First-principles data

Measurements on Cd0.6Mg0.4Te (alloy, F-43m) find a band gap of 2.35 eV (film, 5 K).
Task: estimate the AM05 result for Mg2Cd3Te5 in R3m.
Answer: theoretical band gap 1.12 eV

Task: estimate the HSE06 result for CaRu2S5O in Cm.
Answer: ΔEf -0.74 eV/atom